DFT results

Task: estimate the DFT (r2SCAN) result for anatase TiO2 (I41/amd).
Answer: volume 11.4 Å³/atom
In experiments on it, the volume is 11.17 Å³/atom (diffraction).